Computed values

Within MACE-MPA-0 (machine-learned potential), TiPtZnIn (F-43m, no. 216) is found to have a lowest zone-center optical phonon frequency (negative if imaginary) of 94.74 cm^-1.
Within r2SCAN+D3(BJ), sulfuric anhydride (P2₁/c, no. 14) ((010) biaxial strain, ε∥ = +3%, ε⊥ = 0) is found to have a lowest zone-center optical phonon frequency (negative if imaginary) of 38.56 cm^-1.
Y₂Mn₃NiGe₄ (C222, no. 21) was studied in DFT (r2SCAN) (remark: doubtful: the cell isn't fully relaxed), where its total magnetic moment per atom equals 1.1 μB per atom.
Within r2SCAN+rVV10, Sn₃MgO₄ (Amm2, no. 38) is found to have a density of 5.398 g/cm³, an average nearest-neighbor distance ⟨dNN⟩ of 2.090 Å, a lattice parameter a of 3.830 Å, a b-axis length of 7.488 Å, a c-axis length of 9.535 Å and a Mg-site bond length averaged over the 4 nearest neighbours of 1.998 Å.
TaGaF₆ (Fm-3m, no. 225) was studied in r2SCAN+SOC, where its harmonic mean of the directional hole effective masses equals 1.025 m0.
CdSnZn₂Te₄ (C2/m, no. 12) was studied in DFT (PBEsol), where its lowest zone-center optical phonon frequency (negative if imaginary) equals 47.26 cm^-1.
CsYIn₂I₂Br₄ (P1, no. 1) was studied in DFT (PBEsol), where its mean shortest distance from I to any other atom equals 3.058 Å.
SrScInSnO₆ (R3, no. 146) was studied in DFT (r2SCAN), where its εs equals 13.
Within DFT (PBEsol), Nb₂Ni₃RhAl₆ (I4mm, no. 107) (10 GPa) is found to have a lowest zone-center optical phonon frequency (negative if imaginary) of 136.2 cm^-1.
Within GFN1-xTB (tight binding), ordered InP₀.₈Sb₀.₂ (I-4m2, no. 119) ((001) biaxial strain, ε = -1%) is found to have an atomic volume of 28 Å3/atom.
Within PET-OMAD-S (machine-learned potential), Hf₂SnGeO₈ (Cmmm, no. 65) is found to have an atomic volume of 12 Å3/atom.
Within DFT (r2SCAN), Ca₅Sb₂OTe (P4/mmm, no. 123) is found to have a harmonic mean of the directional hole effective masses of 0.255 m0.
When SrTe (Fm-3m) at ambient pressure is measured, the smallest direct gap is 3.6 eV (optical spectroscopy). Within TASK, strontium monotelluride (P6₃/mmc, no. 194) (1.5 GPa) is found to have a computed electronic band gap of 3.2 eV.
Within GFN1-xTB (tight binding), Ga₃Al₂BAs₆ (P3m1, no. 156) ((0001) biaxial strain, ε = +1.6%) is found to have an atomic volume of 22 Å3/atom.
TiAg5 (P4/mmm) (on the lattice of ZrAg5) was studied in rev-vdW-DF2, where its total magnetic moment per atom equals 0.2 μB per atom.
FePt₅ (Cmmm, no. 65) was studied in AM05, where its total magnetic moment per atom equals 0.8 μB per atom.
Within DFT-LDA, yttrium nickel borocarbide (I4/mmm, no. 139) ((100) biaxial strain, ε∥ = +2.4%, ε⊥ = 0) is found to have a density of electronic states g(E) within roughly 0.2 eV on either side of the Fermi level of 0.539 states/eV per atom.
Within MACE-MPA-0+D3(BJ) (machine-learned potential), Mg₂Si₂GeO₈ (C2, no. 5) is found to have an atomic volume of 9 Å3/atom.
Co₂HfSi₂ (I4/mmm, no. 139) ((110) biaxial strain, ε∥ = +2%, ε⊥ = 0) was studied in PET-OMat-S (machine-learned potential), where its lowest zone-center optical phonon frequency (negative if imaginary) equals 113.2 cm^-1.
Within DFT (PBEsol), NbTiSb (P4/nmm, no. 129) is found to have a direction-averaged ωp of 3.914 eV, an in-plane Drude plasma frequency of 4.498 eV, a c-axis unscreened plasma energy of 2.344 eV, a directionally averaged resistivity–mean free path product of 12.44 10⁻¹⁶ Ω m², a ρλ figure of merit for basal-plane transport of 9.482 10⁻¹⁶ Ω m² and a ρλ figure of merit for c-axis transport of 33.01 10⁻¹⁶ Ω m².
In experiments on SnCl2 (Pnma), the band gap is 3.9 eV (300 K, diffuse reflectance). Within HISS, SnCl2 (C2/m) is found to have a computed electronic band gap of 3.1 eV.
Within DFT (PBEsol), MgBe₂N₂ (P-3m1, no. 164) (remark: without LO-TO splitting) is found to have a highest optical phonon frequency at Γ of 795 cm^-1.
Zr₂GaO (Cm, no. 8) was studied in DFT (r2SCAN) (remark: doubtful: two programs disagree under PBEsol), where its c-axis length equals 7.577 Å.
lanthanum diselenide (Immm, no. 71) ((010) biaxial strain, ε = +2.25%) was studied in DFT (PBEsol) (remark: doubtful), where its εs equals 17.